optB88-vdW gives CoNi2 (I4/mmm) a net magnetization of 1.0 μ_B/atom.
AM05 gives ordered Si0.5Ge0.5 (Pmma) (ε_biax = +1.5% in the (010) plane) (remark: doubtful: the gap is so narrow that the bands may be crossed or inverted) a theoretical bandgap of 0.1 eV. Experimentally, Si0.5Ge0.5 (alloy, amorphous) has an optical gap of 1.45 eV (film, hydrogenated a-Si,Ge:H, about 50 at.% Ge, glow discharge, Tauc plot).
GW (G₀W₀@r2SCAN) gives WZ InP a theoretical E_g^dir of 1.433 eV. Experimentally, InP (P63mc) has a band gap of 1.42 eV (nanostructure, 300 K, photoluminescence).
LDA+SOC gives ordered InTeBr0.5I0.5 (Cm) (remark: doubtful: it includes the strain energy of another functional's geometry) an enthalpy of formation of -0.5 eV per atom.